Computed values

Within PET-OMAD-S (machine-learned potential), CaInP [P3m1] is found to have a Voigt–Reuss–Hill shear modulus of 22.07 GPa, a Young's modulus (Voigt–Reuss–Hill average) of 55.74 GPa, a c11 of 93.93 GPa, a c12 of 24.53 GPa, a c13 of 23.56 GPa and a c33 of 44.18 GPa.
Within HSE06+D3(BJ), Sr3Bi2Se4Te2 [R-3m] is found to have a lowest optical-branch frequency at the BZ center (negative for an imaginary mode) of 26.35 cm⁻¹.
Ag2Al5 [C2/m] was studied in r2SCAN, where its intrinsic resistivity at 300 K equals 7.1 uOhm cm.
NaPSSe2 [Immm] was studied in PET-OMAD-S (machine-learned potential), where its atomic volume equals 25.6 Å³ per atom.
Within PET-MAD-S 1.6 (machine-learned potential), SrMgZnGa2 [I-4m2] is found to have an atomic volume of 21.9 Å³ per atom.
Mn3RuSn8 [P422] was studied in PBEsol, where its incompressibility equals 98 GPa.
Ru3Zn2Si [Cmmm] was studied in PBEsol, where its atomic volume equals 12.9 Å³ per atom.
KMg4P3 [R-3m] was studied in PET-MAD-S 1.6 (machine-learned potential), where its incompressibility equals 39 GPa.
Mg2Hg3Zn3Te8 [P3m1] was studied in PBEsol, where its Voigt–Reuss–Hill shear modulus equals 14.88 GPa, its Young's modulus (Voigt–Reuss–Hill average) equals 39.95 GPa, its c11 equals 63.05 GPa, its c12 equals 33.50 GPa, its c13 equals 27.47 GPa and its c33 equals 78.32 GPa.
Within r2SCAN, Li2WOF5 [Cm] is found to have an electronic DOS in a window of about ±0.2 eV centered on the Fermi energy of 0.587 states/eV per atom.
Within LDA, Sn2PbSi [P-6m2] (remark: without LO-TO splitting) is found to have a highest Γ-point phonon frequency of 418 cm⁻¹.
Within r2SCAN, K2PdS2 [Immm] is found to have a lattice parameter a of 3.615 Å, a unit cell dimension b of 7.143 Å, a unit-cell parameter c of 9.364 Å, a D_calc of 3.417 g cm⁻³ and a mean nearest-neighbour (NN) spacing of 2.729 Å.
YZn2Ga2 [I4/mmm] was studied in HSE06, where its c33 equals 138.8 GPa, its c44 equals 48.44 GPa, its VRH Poisson's ratio equals 0.250, its polycrystalline longitudinal elastic wave velocity vl equals 4.687 km/s, its aggregate shear-wave velocity VS equals 2.704 km/s and its Debye temperature ΘD from the average sound velocity equals 339.2 K.
Within r2SCAN, TiFe4Pd [F-43m] (constrained to the ZrFe4Pd lattice) (remark: doubtful; without LO-TO splitting) is found to have a highest Γ-point phonon frequency of 369 cm⁻¹.
Within PET-MAD-S 1.6 (machine-learned potential), BaCu2GeS3Se [P1] (remark: without LO-TO splitting) is found to have a highest Γ-point phonon frequency of 370 cm⁻¹.
Within PET-OMat-S (machine-learned potential), Cd2Ge2AsP3 [C2] (uniaxial strain ∥ [100]: -2%) is found to have a lowest optical-branch frequency at the BZ center (negative for an imaginary mode) of 56.46 cm⁻¹.
Within HSE06, cubic aluminum antimonide is found to have a calculated band gap of 1.78 eV. In the lab, AlSb (F-43m) shows a band gap of 1.6 eV (sphalerite, 298 K).
Within SevenNet-0 (machine-learned potential), Hf2CuNi [Amm2] (remark: without LO-TO splitting) is found to have a highest Γ-point phonon frequency of 184 cm⁻¹.
Hf2Al [Amm2] was studied in PBEsol, where its electronic DOS in a window of about ±0.4 eV centered on the Fermi energy equals 0.708 states/eV per atom and its maximum zone-centre vibrational frequency of the computational cell equals 328.4 cm⁻¹.
Ti2SnS3Se3 [P3m1] (constrained to the Hf2SnS3Se3 lattice) was studied in HLE17, where its calculated band gap equals 0.20 eV.
CeCoGe3 [I4mm] (-0.5% uniaxial strain along [100]) was studied in r2SCAN, where its unit-cell parameter c equals 9.706 Å, its D_calc equals 7.791 g cm⁻³, its mean nearest-neighbour (NN) spacing equals 2.449 Å, its smallest first-neighbour distance of cerium equals 3.083 Å, its distance from cerium to the furthest atom in its first coordination sphere equals 3.461 Å and its average strain perpendicular to the loading direction equals 0.135 %. In the lab, unstrained CeCoGe3 (tetragonal BaNiSn3 type, I4mm) shows a = 4.32, c = 9.835 Å (300 K, powder X-ray diffraction).
La2AuZn [Pm] was studied in PBEsol, where its electronic DOS in a window of about ±0.2 eV centered on the Fermi energy equals 1.083 states/eV per atom, its average electron speed at the Fermi level equals 2.395 10⁵ m/s, its direction-averaged ωp equals 3.081 eV and its product of resistivity and electron mean free path, averaged over directions equals 16.52 10⁻¹⁶ Ω m².
Within HSEsol, Ti2ZrVGe2 [P-4m2] (-0.5% biaxial strain in the (001) plane) is found to have an atomic volume of 16.2 Å³ per atom.
GdGaAl3 [Fmm2] was studied in HISS, where its magnetic moment per atom equals 1.45 μB per atom.